Simulation summary

## w-AlN(11-20) surface, film 6.3 angstroms in thickness
HSE06@PBE results
calculated smallest direct gap: 4.021 eV
measured: bulk AlN (hexagonal, P63mc): band gap = 6.0 eV

## rutile O2Sn(001) surface, film 4.8 angstroms in thickness
HSE06@PBE results
calculated smallest direct gap: 2.285 eV
measured: O2Sn (P42/mnm): band gap = 3.5 eV (n-type electrode)

## monoclinic ordered Sc0.75Al0.25N(010) surface (space group No. 12), film 4.6 angstroms in thickness
HSE03 results
calculated smallest direct gap: 1.125 eV

## monoclinic O2Si (space group No. 9)
r2SCAN results
calculated smallest direct gap: 6.337 eV
measured: O2Si (P42/mnm): optical gap = 8.75 eV (single crystal, 290 K, optical absorption threshold)

## HgZn3S4 (space group Cm), (010) surface, 9.8 Å film
PBEsol+D3(BJ) results
calculated smallest direct gap: 1.988 eV

## monoclinic ordered Cd0.75Zn0.25S0.5Se0.5 (space group No. 8)
LDA results
calculated smallest direct gap: 0.458 eV

## Sb2S3 (space group R-3m), sheet, 1 layer
HSEsol results
calculated smallest direct gap: 1.347 eV
measured: bulk Sb2S3 (Pnma): smallest direct gap = 1.72 eV (single crystal, optical absorption)

## cubic H6Mg2Os (space group No. 225)
SCAN results
calculated smallest direct gap: 3.748 eV

## beta-MoSi2 (space group P6222)
HSE06 results
calculated smallest direct gap: 1.081 eV

## orthorhombic GeSe2(010) surface (space group No. 43), film 16.1 angstroms in thickness
r2SCAN results
calculated smallest direct gap: 1.357 eV
measured: bulk GeSe2 (P21/c): band gap = 2.74 eV (at an unstated temperature)

## tetragonal HfS2(110) surface (space group No. 122), film 7.8 angstroms in thickness
LDA results
remark: doubtful: the cells may differ in a second way, such as a distortion that only some of them made, so their differences needn't come from the stated change
calculated smallest direct gap: 1.762 eV

## rhombohedral PbS3Sn4Te2(11-20) surface (space group No. 160), film 8.6 angstroms in thickness
HSE06 results
calculated smallest direct gap: 1.463 eV

## InGaAsSb (space group P3m1), (11-20) surface, 8.6 Å film
AM05 results
calculated smallest direct gap: 1.105 eV

## trigonal Pb3SSeTe (space group No. 156)
HSE06 results
calculated smallest direct gap: 1.033 eV

## rutile MgF2 (space group P42/mnm)
LAK results
calculated smallest direct gap: 7.991 eV
measured: band gap = 12.2 eV

## rhombohedral ordered K0.5Na0.5I (space group No. 166)
HSE06 results
calculated smallest direct gap: 4.865 eV

## orthorhombic O4SiTi(010) surface (space group No. 65), film 9.4 angstroms in thickness
HSE03 results
calculated smallest direct gap: 1.782 eV

## Mg2Si (space group Fm-3m), (110) surface, 4.5 Å film
WC results
calculated smallest direct gap: 0.587 eV
measured: bulk Mg2Si (fluorite, Fm-3m): smallest direct gap = 2.1 eV (Γ15 to Γ1 transition, from optical spectra)

## Y2ScInN4 (space group I-4m2), (100) surface, 7.2 Å film
PBE0+D3(BJ) results
calculated smallest direct gap: 2.685 eV

## trigonal Ge3Si2Sn(11-20) surface (space group No. 156), d_slab = 4.0 Å, hydrogen termination
r2SCAN results
calculated smallest direct gap: 2.300 eV

## trigonal Ge2Sc2Se5 (space group No. 164)
HSE06 results
calculated smallest direct gap: 1.168 eV

## tetragonal Li3PS4(100) surface (space group No. 121), film 8.3 angstroms in thickness
PBEsol0 results
calculated smallest direct gap: 3.842 eV

## zinc-blende InSb(110) surface (space group No. 216), film 7.0 angstroms in thickness
BLYP results
calculated smallest direct gap: 0.708 eV
measured: bulk InSb (cubic, F-43m): band gap = 0.18 eV (300 K)

## hexagonal BN (space group No. 187), sheet, 1-layer
HSE06 results
calculated smallest direct gap: 6.093 eV
measured: BN (hexagonal (layered), P63/mmc): smallest direct gap = 6.42 eV (film, 300 K, photocurrent excitation spectroscopy)

## α-CdP2
r2SCAN+D4 results
calculated smallest direct gap: 1.949 eV
measured: CdP2 (P43212): band gap = 2.02 eV (single crystal, 293 K)

## tetragonal AlO4Ta (space group No. 109)
HSE06@PBE results
calculated smallest direct gap: 4.600 eV

## α-F3Ga
PBE results
calculated smallest direct gap: 4.811 eV
measured: band gap = 9.8 eV

## RbKBrI (space group P4/mmm), (110) surface, 7.1 Å film
HSE03 results
calculated smallest direct gap: 4.829 eV

## rhombohedral ordered Mg0.5Hg0.5Te(11-20) surface (space group No. 160), film 4.6 angstroms in thickness
HSE06@PBE results
calculated smallest direct gap: 2.637 eV

## alpha-Ga2O3(10-11) surface (space group No. 167), film 8.4 angstroms in thickness
HSE06@PBE results
calculated smallest direct gap: 3.394 eV
measured: bulk Ga2O3 (corundum, R-3c): smallest direct gap = 5.32 eV

## tetragonal ordered CsCl0.2Br0.8(100) surface (space group No. 87), film 22.6 angstroms in thickness
PBE results
calculated smallest direct gap: 4.340 eV

## 2H-CuAlO2 (space group P63/mmc), (11-20) surface, 7.2 Å film
HSE06 results
calculated smallest direct gap: 2.928 eV